Calculated properties

According to r2SCAN, Rb2GeBr2I2 in I4/mmm (+2% biaxial strain in the (001) plane) has an electron effective mass m* of 0.22 m_e.
At the r2SCAN level, MnNi2Ga3 in P4/mmm (with the lattice vectors of MnNi2Al3) shows a ⟨dNN⟩ of 2.507 Å and an avg. 1NN shell distance (Ga site) of 2.626 Å.
According to LDA, MnNi4 in I4/m (remark: doubtful; without LO-TO splitting) has a highest optical phonon frequency at Γ of 297 cm-1.
At the HSE06 level, MgCu2GeSe4 in I-4 shows a theoretical smallest direct gap of 1.283 eV.
At the Tersoff (force field) level, SiGe7 in P-4m2 (+1.5% uniaxial strain along [001]) shows a V/N of 22 Å³/atom.
According to r2SCAN, HgCdSeTe in R3m (with the lattice vectors of HgMgSeTe) has a ⟨dNN⟩ of 2.681 Å and an average distance from the Cd site to its 4 nearest neighbors of 2.737 Å.
In experiments on SiO2 (P42/mnm) at ambient pressure, the optical gap is 8.75 eV (single crystal, 290 K, optical absorption threshold). At the r2SCAN0 level, silica in Ama2 (under 8 GPa) shows a theoretical smallest direct gap of 9.367 eV.
According to r2SCAN, Fe3MnNi12 in P4/mmm has a crystal density of 8.797 g/cm3, a ⟨dNN⟩ of 2.475 Å, a lattice parameter a of 3.523 Å, a c-axis lattice parameter of 14.09 Å and an average distance from the Mn site to its 12 nearest neighbors of 2.513 Å.
According to rev-vdW-DF2, BaClI in C2/m has a theoretical smallest direct gap of 4.427 eV.
At the mBEEF level, V3MoC4 in P4/mmm shows a DOS within ~0.2 eV of EF of 0.526 states/eV per atom.
At the r2SCAN level, TaWMo4CuIr in Pmm2 (+1% biaxial strain in the (010) plane) shows a V/N of 16 Å³/atom.
At the PBEsol+DMFT level, NbIrPb in F-43m shows a largest lasting magnetic moment of any d shell in the paramagnetic regime of 0.000 μ_B and a largest equal-time local magnetic moment of any d shell of 1.711 μ_B.
At the rMS-RPBEl level, ZnMn2TiO6 in R3 (+1.5% biaxial strain in the (0001) plane, other dimensions held) shows a maximum local spin moment of 4.424 μ_B.
At the optB88-vdW level, rocksalt hafnium carbide in Fm-3m shows a DOS within ~0.2 eV of EF of 0.139 states/eV per atom.
According to r2SCAN, Ir3AgCu4 in Cm (biaxially strained by -0.5% in the (001) plane) has a DOS within ~0.2 eV of EF of 1.011 states/eV per atom, a strain energy of 0.576 meV per atom and an average in-plane stress (tensile positive) of -1.458 GPa.
At the GLLB-SC level, BaNa2GeSSe3 in Cm (+2% (001) biaxial strain, out-of-plane dimension fixed) shows a theoretical bandgap energy of 3.4 eV.
At the LAK level, Rb2LiAlH6 in Fm-3m shows a formation energy from the elements of -0.4 eV/atom.
At the PBEsol level, NaLi3ZrSe2S2 in Cmm2 shows a shear modulus (VRH average) of 7.81 GPa, a Young's modulus (Voigt–Reuss–Hill average) of 20.88 GPa, a median optical transition energy E_med of 5.620 eV, an isotropic Poisson ratio (VRH) of 0.337 and an aggregate compressional wave velocity VP of 3.514 km s⁻¹.
In experiments on AlB2 (P6/mmm), the Young's modulus is 412 GPa. At the MACE-MPA-0 (machine-learned potential) level, aluminum diboride in P6/mmm shows a shear modulus (VRH average) of 70.65 GPa, a Young's modulus (Voigt–Reuss–Hill average) of 193.4 GPa, a C11 of 439.3 GPa, a C12 of 193.1 GPa, a C13 of 150.3 GPa and a C33 of 363.7 GPa.
At the HSE06 level, LuNbSe4 in C2/c (biaxially strained by -0.5% in the (001) plane) shows a theoretical bandgap energy of 0.3 eV.
According to vdW-DF, Cs2GaH4F in P4/mmm has a theoretical smallest direct gap of 1.506 eV.
At the r2SCAN level, MoAu2 in Cmcm (with the lattice vectors of MoPd2) shows a ⟨dNN⟩ of 2.683 Å and an average distance from the Au site to its 12 nearest neighbors of 2.768 Å.
According to SOGGA11, C6H14As4O4Te2 in P-1 has a theoretical smallest direct gap of 0.727 eV.
At the PBEsol level, Mn7Pd9 in I4/mmm (remark: not the ground state) shows a V/N of 14 Å³/atom.